Simulation summary

DFT (LDA) run on CsNaPH (P3m1) finished: volume = 24.7 Å³/atom
DFT-r2SCAN run on SnPb2Si (R3m) finished: volume = 34.2 Å³/atom
DFT-r2SCAN run on high-pressure clinoenstatite (magnesium metasilicate) (C2/c) finished: volume = 10.1 Å³/atom; vs measured: MgSiO3 (Pbca): volume 10.39 Å³/atom (diffraction)
OFR2 run on BaAuAlGe2 (I4mm) finished: volume = 22.2 Å³/atom
SevenNet-0 (machine-learned potential) run on PdNi₂Zn₃ (P4/mmm) finished: volume = 13.0 Å³/atom
DFT-r2SCAN run on Cs2SrF4 (I4/mmm), -0.5% biaxial strain in the (001) plane finished: volume = 23.8 Å³/atom
MS2 run on Ba₃La (Fm3̄m) finished: volume = 53.8 Å³/atom
DFT-r2SCAN run on scandium orthoaluminate (ScAlO₃) (Pmn2₁) finished: volume = 16.3 Å³/atom; vs measured: ScAlO3 (Pnma): volume 9.30 Å³/atom (283 K, diffraction)
rMS-RPBEl run on zinc silicon nitride (ZnSiN₂) (R3̄m) finished: volume = 8.7 Å³/atom
GFN1-xTB (tight binding) run on boron nitride (BN) (P6̄m2), ε_[0001] = +0.5%, uniaxial finished: volume = 9.3 Å³/atom; vs measured: unstrained BN (F-43m): volume 5.91 Å³/atom (diffraction)
DFT-PBEsol run on In4As3Sb (P-4m2) finished: volume = 29.7 Å³/atom
vdW-DF2 run on B27 titanium monosilicide finished: volume = 15.7 Å³/atom
DFT-HSE06 run on VNi₂Al₃ (P4/mmm) finished: volume = 12.5 Å³/atom
vdW-DF-cx run on Ca2ZrTiN4 (P4mm) finished: volume = 14.5 Å³/atom
DFT-HSE06 run on Mo6CuAg (Pm-3) finished: volume = 15.0 Å³/atom
PBEsol+D3(BJ) run on MgZnSn2As4 (Pc) finished: volume = 26.0 Å³/atom
OFR2 run on TlPd5As (P4/mmm) finished: volume = 16.2 Å³/atom
DFT-PBEsol run on Hf₂Ta₃WC₆ (P3̄m1) finished: volume = 11.2 Å³/atom
LAK run on Ti₃Mo₃Ge₂Si (P6̄2m), ε_[0001] = -1%, uniaxial finished: volume = 15.8 Å³/atom
HISS run on ordered Ba₀.₅Sr₀.₅GaSi (P4mm) finished: volume = 26.3 Å³/atom
HSE06+D3(BJ) run on ScSb₃STe₅ (Pm) finished: volume = 28.6 Å³/atom
PET-MAD-S 1.6 (machine-learned potential) run on Tl2In3Cl2Br3 (Cm) finished: volume = 34.8 Å³/atom
vdW-DF3-opt2 run on TiIrRhIn (I4̄m2) finished: volume = 15.6 Å³/atom
DFT-PBEsol run on Cd4Zn4S7Se (P3m1) finished: volume = 22.2 Å³/atom